{"formula": "monoclinic ordered Hf₀.₆₂₅Zr₀.₃₇₅N", "sg": "Cm", "xc": "AM05", "density of states within about 0.4 eV of the Fermi level [states/eV per atom]": 0.297}
{"formula": "orthorhombic BiMg₁₄Si", "sg": "Amm2", "case": "-0.75% biaxial strain in the (001) plane", "xc": "DFT-PBE", "density of states within about 0.4 eV of the Fermi level [states/eV per atom]": 0.417, "energy relative to the unstrained cell [meV/atom]": 0.749, "mean in-plane stress, positive in tension [GPa]": -0.516}
{"formula": "Pt5B4", "sg": "P63/mmc", "xc": "DFT-PBE", "density of states within about 0.4 eV of the Fermi level [states/eV per atom]": 0.356}
{"formula": "trigonal Mo₃ReS₄Se₄", "sg": "P3m1", "case": "at 4 GPa", "xc": "DFT (r2SCAN)", "density of states within about 0.4 eV of the Fermi level [states/eV per atom]": 0.227, "spin polarisation near the Fermi level [%]": 4.02, "largest spin moment on one atom [μB]": 0.102}
{"formula": "hexagonal titanium niobium nitride (TiNb₅N₆)", "sg": "P6̄m2", "xc": "DFT-PBE", "density of states within about 0.4 eV of the Fermi level [states/eV per atom]": 0.278}
{"formula": "orthorhombic TaNbW₂Al₁₂ intermetallic", "sg": "Pmmm", "xc": "DFT (r2SCAN)", "density of states within about 0.4 eV of the Fermi level [states/eV per atom]": 0.369}
{"formula": "orthorhombic Co₂FeAl intermetallic", "sg": "Cmcm", "measured": "CoFe0.5Al0.5 (Pm-3m): ordered moment 2.68 μB (film, 10 nm, for Fe, 300 K, XMCD sum rules)", "xc": "DFT (LDA)", "density of states within about 0.4 eV of the Fermi level [states/eV per atom]": 0.466, "spin polarisation near the Fermi level [%]": -1.03, "largest spin moment on one atom [μB]": 2.861}
{"formula": "hexagonal MoAl₅ intermetallic", "sg": "P6₃22", "xc": "WC", "density of states within about 0.4 eV of the Fermi level [states/eV per atom]": 0.192}
{"formula": "tetragonal cobalt nickel silicide (CoNi₃Si₈)", "sg": "P4/mmm", "case": "+3.38% shear strain between [110] and [001]", "xc": "DFT (r2SCAN)", "density of states within about 0.4 eV of the Fermi level [states/eV per atom]": 0.154}
{"formula": "orthorhombic PdNiAg₂ intermetallic", "sg": "Pmmm", "case": "no spin", "xc": "rSCAN", "remark": "doubtful", "density of states within about 0.4 eV of the Fermi level [states/eV per atom]": 0.894}
{"formula": "BiSb2Se3", "sg": "P3m1", "case": "on the lattice of BiSb2Te3", "xc": "DFT (LDA)", "remark": "doubtful", "density of states within about 0.4 eV of the Fermi level [states/eV per atom]": 0.152}
{"formula": "orthorhombic yttrium rhenium boride (Y₃ReB₇)", "sg": "Cmcm", "xc": "DFT-PBEsol", "remark": "doubtful", "density of states within about 0.4 eV of the Fermi level [states/eV per atom]": 0.275}
{"formula": "orthorhombic hafnium molybdenum cobalt silicide (HfMoCo₂Si₂)", "sg": "Pmc2₁", "xc": "DFT-PBEsol", "density of states within about 0.4 eV of the Fermi level [states/eV per atom]": 0.588}
{"formula": "monoclinic hafnium niobium vanadium oxide (HfNbV₂O₈)", "sg": "C2/m", "xc": "DFT-PBE", "remark": "doubtful", "density of states within about 0.4 eV of the Fermi level [states/eV per atom]": 0.499, "spin polarisation near the Fermi level [%]": 98.42}
{"formula": "monoclinic Al₈C₃Sn₃", "sg": "C2/m", "case": "at 5 GPa", "xc": "DFT (r2SCAN)", "remark": "doubtful", "density of states within about 0.4 eV of the Fermi level [states/eV per atom]": 0.228}
{"formula": "orthorhombic GeO₈SiW₂", "sg": "Cmm2", "xc": "DFT-PBE", "density of states within about 0.4 eV of the Fermi level [states/eV per atom]": 0.273}
{"formula": "thiospinel copper cobalt sulfide", "case": "at 5 GPa", "xc": "DFT-PBEsol", "density of states within about 0.4 eV of the Fermi level [states/eV per atom]": 0.437}
{"formula": "cubic Mo₂C (molybdenum hemicarbide)", "sg": "Fd3̄m", "xc": "WC", "density of states within about 0.4 eV of the Fermi level [states/eV per atom]": 0.561}
{"formula": "orthorhombic tin tungsten molybdenum sulfide (Sn₂WMoS₈)", "sg": "Pmm2", "case": "-4.5% biaxial strain in the (100) plane, other dimensions held", "xc": "rVV10", "density of states within about 0.4 eV of the Fermi level [states/eV per atom]": 0.343, "energy relative to the unstrained cell [meV/atom]": 29.92, "mean in-plane stress, positive in tension [GPa]": -5.778}
{"formula": "trigonal CMo₃N₃Ti", "sg": "P3m1", "case": "-2.25% biaxial strain in the (11-20) plane, other dimensions held", "xc": "DFT-PBE", "density of states within about 0.4 eV of the Fermi level [states/eV per atom]": 0.432, "energy relative to the unstrained cell [meV/atom]": 27.76, "mean in-plane stress, positive in tension [GPa]": -20.23}
{"formula": "orthorhombic Bi₂In₃Sb", "sg": "Pmm2", "case": "-1% biaxial strain in the (001) plane", "xc": "PBE+D3", "remark": "doubtful", "density of states within about 0.4 eV of the Fermi level [states/eV per atom]": 0.262, "energy relative to the unstrained cell [meV/atom]": 1.092}
{"formula": "monoclinic C₇Ge₅", "sg": "Cm", "case": "-2.25% biaxial strain in the (010) plane, other dimensions held", "xc": "DFT (LDA)", "density of states within about 0.4 eV of the Fermi level [states/eV per atom]": 0.137}
{"formula": "Li2AgBi", "sg": "Pm-3m", "xc": "DFT (LDA)", "remark": "doubtful", "density of states within about 0.4 eV of the Fermi level [states/eV per atom]": 0.340, "energy relative to the Fm-3m order [meV/atom]": 77.97}
{"formula": "monoclinic ordered Sn₀.₃₇₅Si₀.₆₂₅", "sg": "Cm", "case": "-3.6% uniaxial strain along [100]", "xc": "LAK", "remark": "doubtful", "density of states within about 0.4 eV of the Fermi level [states/eV per atom]": 0.076}
{"formula": "orthorhombic RuPtCu₂Al₈ intermetallic", "sg": "C222", "xc": "DFT-PBEsol", "density of states within about 0.4 eV of the Fermi level [states/eV per atom]": 0.430}
{"formula": "IrNi3Si4", "sg": "Cc", "case": "+1.6% uniaxial strain along [001]", "xc": "WC", "density of states within about 0.4 eV of the Fermi level [states/eV per atom]": 0.276}
{"formula": "orthorhombic ordered Ni₂Ge₀.₅Si₀.₅", "sg": "Pmn2₁", "xc": "DFT-PBE", "density of states within about 0.4 eV of the Fermi level [states/eV per atom]": 0.435}
{"formula": "tetragonal rhenium molybdenum oxide (ReMoO₆)", "sg": "P4/mmm", "xc": "DFT (LDA)", "remark": "doubtful", "density of states within about 0.4 eV of the Fermi level [states/eV per atom]": 0.146}
{"formula": "trigonal ordered Sn₀.₅Ge₀.₅Se₂", "sg": "P3̄m1", "case": "+1.5% shear strain between [0001] and [1-100]", "xc": "PBE+D3(BJ)", "density of states within about 0.4 eV of the Fermi level [states/eV per atom]": 0.264, "energy relative to the unstrained cell [meV/atom]": -0.008, "shear stress [GPa]": 0.031}
{"formula": "trigonal titanium tungsten molybdenum sulfide (TiW₂MoS₈)", "sg": "P3m1", "case": "+1.5% uniaxial strain along [11-20]", "xc": "PBE+D3(BJ)", "density of states within about 0.4 eV of the Fermi level [states/eV per atom]": 0.136, "energy relative to the unstrained cell [meV/atom]": 2.264, "uniaxial stress, positive in tension [GPa]": 2.876}
{"formula": "monoclinic CN₂Zr₃", "sg": "C2/m", "case": "C2/m order with 50% unlike pairs", "xc": "DFT (LDA)", "density of states within about 0.4 eV of the Fermi level [states/eV per atom]": 0.295}
{"formula": "Zr3Ti3CrN7", "sg": "Cm", "xc": "DFT (r2SCAN)", "density of states within about 0.4 eV of the Fermi level [states/eV per atom]": 0.374, "spin polarisation near the Fermi level [%]": -2.99, "largest spin moment on one atom [μB]": 2.896}